DFT results

Formula, Symmetry, Case, Theory, Result, lab value
HfNb7N8, P2/m, -, PET-OMat-S (machine-learned potential), lowest Γ-point phonon frequency excluding acoustic modes (imaginary reported as negative) -168.7 cm-1, -
Sc2GaN3, Immm, +2.4% uniaxial strain along [100], PET-OMat-S (machine-learned potential), lowest Γ-point phonon frequency excluding acoustic modes (imaginary reported as negative) 106.4 cm-1, -
ZrGeO4 (zirconium germanate), P-4m2, -, rigid-ion Morse (force field), lowest Γ-point phonon frequency excluding acoustic modes (imaginary reported as negative) -163.7 cm-1, -
LaYSb2, P4/mmm, -, DFT-LDA, lowest Γ-point phonon frequency excluding acoustic modes (imaginary reported as negative) 62.20 cm-1, -
Hf5SiN8, F-43m, -, PET-OMat-S (machine-learned potential), lowest Γ-point phonon frequency excluding acoustic modes (imaginary reported as negative) 45.21 cm-1, -
rock-salt PbTe, Fm-3m, +1.6% biaxial strain in the (111) plane, DFT-LDA, lowest Γ-point phonon frequency excluding acoustic modes (imaginary reported as negative) 36.33 cm-1, -
wurtzite SiGe, P63mc, "-2.4% biaxial strain in the (0001) plane, other dimensions held", PET-OMat-S (machine-learned potential), lowest Γ-point phonon frequency excluding acoustic modes (imaginary reported as negative) 68.69 cm-1, -
Ca3PBi, Pm-3m, -, DFT (PBEsol), lowest Γ-point phonon frequency excluding acoustic modes (imaginary reported as negative) 19.53 cm-1, -
β-quartz germanium dioxide, -, -, r2SCAN meta-GGA, lowest Γ-point phonon frequency excluding acoustic modes (imaginary reported as negative) -112.3 cm-1; mean clamped-ion dielectric constant 2.602; directionally averaged long-wavelength refractive index 1.613; ne − no 0.010, "GeO2 (P42/mnm): electronic permittivity 4.1 (in the basal plane); GeO2 (hexagonal, P3121): size of the birefringence 0.04; GeO2 (quartz, P3121): refractive index 1.735"
YAlO3 (yttrium orthoaluminate), R32, at 8 GPa, DFT (PBEsol), lowest Γ-point phonon frequency excluding acoustic modes (imaginary reported as negative) 118.6 cm-1; mean clamped-ion dielectric constant 3.964; directionally averaged long-wavelength refractive index 1.991; ne − no -0.087, "YAlO3 (Pnma) at ambient pressure: size of the birefringence 0.017 (single crystal, at 589 nm); YAlO3 (orthorhombic distorted perovskite (Pbnm), Pnma) at ambient pressure: electronic permittivity 3.7 (single crystal, along c, 300 K, spectroscopic ellipsometry); YAlO3 (perovskite) at ambient pressure: refractive index 1.94 (emission peak 347 nm)"
Ga2Al2PSb3, Pm, +0.75% biaxial strain in the (001) plane, MACE-MPA-0+D3(BJ) (machine-learned potential), lowest Γ-point phonon frequency excluding acoustic modes (imaginary reported as negative) 51.68 cm-1, -
MoFeCdAl9, P-6m2, -, PET-OMat-S (machine-learned potential), lowest Γ-point phonon frequency excluding acoustic modes (imaginary reported as negative) -70.41 cm-1, -